Calculated properties

FePS (P2$_{1}$/c, #14); PBEsol; calculated largest eigenvalue gap in the neighborhood of the Fermi level: 0.641 eV; calculated occupied-unoccupied gap: 0.641 eV; vs expt.: band gap = 0.25 eV (arsenopyrite type, ceramic, thermal gap, from data above 500 K, resistivity versus temperature)
MgCdZn$_{2}$S$_{4}$ (P3m1, #156), P$_\text{S}$ defect (next to 3 Cd and 1 Zn), 25% P; PBEsol; calculated largest eigenvalue gap in the neighborhood of the Fermi level: 0.490 eV; calculated occupied-unoccupied gap: 0.000 eV
AlBiSe, Pb$_\text{Bi}$ defect in a sheet, 1 in 12; PBEsol; calculated largest eigenvalue gap in the neighborhood of the Fermi level: 0.453 eV; calculated occupied-unoccupied gap: 0.000 eV
Al$_{7}$NAs$_{6}$ (R3, #146), v$_\text{Al}$ (q = 0) defect (site 3 of 3), 42-atom cell; revM06 (remark: doubtful); calculated largest eigenvalue gap in the neighborhood of the Fermi level: 1.726 eV; calculated occupied-unoccupied gap: 1.726 eV; total spin moment m$_{s}$ of the cell: 2.999 μ_B
Ga$_{6}$AlP$_{5}$As$_{2}$ (Cm, #8), v$_\text{P}$ (q = 0) defect (site 5 of 5), 42-atom cell; PBEsol (remark: doubtful: the moment doesn't fit the electron count, so bands are partly filled on this k-mesh); calculated largest eigenvalue gap in the neighborhood of the Fermi level: 0.475 eV; calculated occupied-unoccupied gap: 0.000 eV
delafossite copper(I) gallium oxide (R$\bar{3}$m, #166), Au$_\text{Ga}$ defect, 7.69% Au; HSE06; calculated largest eigenvalue gap in the neighborhood of the Fermi level: 1.759 eV; calculated occupied-unoccupied gap: 1.759 eV; total spin moment m$_{s}$ of the cell: 2 μ_B; highest spin magnetic moment among all atomic sites: 0.919 μ_B; vs expt.: undoped CuGaO2 (R-3m): band gap = 2.55 eV (powder, optical absorption)
Sb$_{3}$O$_{4}$Cl (P2/c, #13), v$_\text{Sb}$ (q = 0) defect (3-fold site), 32-atom cell; DD-RSH-CAM (remark: doubtful); calculated largest eigenvalue gap in the neighborhood of the Fermi level: 2.049 eV
Sr$_{2}$SiS$_{4}$ (Ama2, #40), Li$_\text{i}$ (q = 0) defect, 28-atom cell; HSE06; calculated largest eigenvalue gap in the neighborhood of the Fermi level: 3.347 eV; calculated occupied-unoccupied gap: 0.540 eV; total spin moment m$_{s}$ of the cell: 1 μ_B; highest spin magnetic moment among all atomic sites: 0.085 μ_B; vs expt.: undoped Sr2SiS4 (monoclinic P21/m): band gap = 4.35 eV (powder, diffuse reflectance)
tetragonal strontium molybdate(VI), Zn$_\text{Mo}$ defect, 1 in 8; vdW-DF-C09; calculated largest eigenvalue gap in the neighborhood of the Fermi level: 2.751 eV; calculated occupied-unoccupied gap: 0.425 eV
Hf$_{2}$Zr$_{3}$Se$_{10}$ (P$\bar{1}$, #2), S$_\text{Se}$ defect (site 3 of 5), 1 in 20; LDA; calculated largest eigenvalue gap in the neighborhood of the Fermi level: 0.340 eV; calculated occupied-unoccupied gap: 0.340 eV
HfPt$_{3}$S$_{3}$Se$_{5}$ (Cm, #8), v$_\text{Se}$ (q = 0) defect (site 2 of 5), 24-atom cell; MS0; calculated largest eigenvalue gap in the neighborhood of the Fermi level: 0.504 eV; calculated occupied-unoccupied gap: 0.000 eV
β-dialuminium titanium pentaoxide (Cmcm, #63), Pd$_\text{Ti}$ defect, 1 in 6; DD-r2SCANH; calculated largest eigenvalue gap in the neighborhood of the Fermi level: 4.253 eV; calculated occupied-unoccupied gap: 4.253 eV
Ga7AlP7As (Cm); HSE06; calculated largest eigenvalue gap in the neighborhood of the Fermi level: 2.176 eV; calculated occupied-unoccupied gap: 2.176 eV
LiFeSiO$_{4}$ (Pc, #7); WC; calculated largest eigenvalue gap in the neighborhood of the Fermi level: 1.306 eV; calculated occupied-unoccupied gap: 1.306 eV
HgZn6Te7 (P1); DSH; calculated largest eigenvalue gap in the neighborhood of the Fermi level: 1.975 eV; calculated occupied-unoccupied gap: 1.975 eV
LiTlSSe (C2, #5); HSE06; calculated largest eigenvalue gap in the neighborhood of the Fermi level: 1.855 eV; calculated occupied-unoccupied gap: 1.855 eV
SnGeSi (I$\bar{4}$m2, #119), As$_\text{Ge}$ defect, 1 in 10; LMBJ; calculated largest eigenvalue gap in the neighborhood of the Fermi level: 0.424 eV; calculated occupied-unoccupied gap: 0.000 eV
cubic dicalcium stannide (Fm$\bar{3}$m, #225), Si$_\text{Sn}$ defect, 1 in 8; r2SCAN; calculated largest eigenvalue gap in the neighborhood of the Fermi level: 0.787 eV; calculated occupied-unoccupied gap: 0.787 eV; vs expt.: undoped Ca2Sn (PbCl2 type, Pnma): band gap = 0.9 eV
Lu$_{3}$Au$_{3}$Sb$_{4}$ (I$\bar{4}$3d, #220), P$_\text{Sb}$ defect, 1 in 16; RS-DDH; calculated largest eigenvalue gap in the neighborhood of the Fermi level: 0.844 eV; calculated occupied-unoccupied gap: 0.844 eV
Rb2PoCl6 (I4/m); HSE06; calculated largest eigenvalue gap in the neighborhood of the Fermi level: 4.240 eV; calculated occupied-unoccupied gap: 4.240 eV
MgIn$_{2}$SnO$_{6}$ (R3, #146), Mg$_\text{Sn}$ (q = 0) defect, 40-atom cell; HSE06; calculated largest eigenvalue gap in the neighborhood of the Fermi level: 2.719 eV; calculated occupied-unoccupied gap: 0.566 eV; total spin moment m$_{s}$ of the cell: 2 μ_B; highest spin magnetic moment among all atomic sites: 0.412 μ_B
platinous sulfide (P4$_{2}$/m, #84), W$_\text{Pt}$ defect (site 3 of 3), 1 in 16; DSH (remark: doubtful); calculated largest eigenvalue gap in the neighborhood of the Fermi level: 0.319 eV; vs expt.: PtS (tetragonal, B17, P42/mmc): band gap = 0.64 eV (polycrystal, thermal gap, p-type)
K$_{2}$PdTe$_{2}$ (C2/m, #12), He$_\text{i}$ (q = 0) defect, 35-atom cell; HSEsol; calculated largest eigenvalue gap in the neighborhood of the Fermi level: 0.935 eV; calculated occupied-unoccupied gap: 0.935 eV
Sr$_{2}$CN$_{2}$ClBr (Cm, #8); HSE06; calculated largest eigenvalue gap in the neighborhood of the Fermi level: 5.330 eV; calculated occupied-unoccupied gap: 5.330 eV
Mg$_{2}$AsPO$_{7}$ (Cm, #8), v$_\text{O}$ (q = 0) defect (site 5 of 5), 55-atom cell; rev-vdW-DF2; calculated largest eigenvalue gap in the neighborhood of the Fermi level: 3.648 eV; calculated occupied-unoccupied gap: 3.648 eV
Mo$_{2}$SeTe$_{3}$ (P2/m, #10), I$_\text{Se}$ defect, 1 in 4; HSE06; calculated largest eigenvalue gap in the neighborhood of the Fermi level: 0.606 eV; calculated occupied-unoccupied gap: 0.000 eV
AgNO3 (R-3c), Cu substituting for Ag, 1 in 6; HSE06; calculated largest eigenvalue gap in the neighborhood of the Fermi level: 2.084 eV; calculated occupied-unoccupied gap: 2.084 eV
Si2CN4 (Aea2), Ir substituting for Si, 25% Ir; HSE06; calculated largest eigenvalue gap in the neighborhood of the Fermi level: 2.007 eV; calculated occupied-unoccupied gap: 1.248 eV; total spin moment m$_{s}$ of the cell: 1 μ_B; highest spin magnetic moment among all atomic sites: 0.432 μ_B
Cd$_{4}$SSe$_{2}$Te (Pma2, #28), Te$_\text{Se}$ (q = 0) defect (site 2 of 2), 32-atom cell; HISS; calculated largest eigenvalue gap in the neighborhood of the Fermi level: 1.681 eV; calculated occupied-unoccupied gap: 1.681 eV
KNaMg2P2 (P4mm), As substituting for P (site 2 of 2), 1 in 8; TPSSh; calculated largest eigenvalue gap in the neighborhood of the Fermi level: 2.097 eV; calculated occupied-unoccupied gap: 2.097 eV
BaLaZnNbO6 (P1); AM05; calculated largest eigenvalue gap in the neighborhood of the Fermi level: 3.181 eV; calculated occupied-unoccupied gap: 3.181 eV
Ge$_{3}$Si$_{13}$ (Pmm2, #25); HSE06; calculated largest eigenvalue gap in the neighborhood of the Fermi level: 0.995 eV; calculated occupied-unoccupied gap: 0.995 eV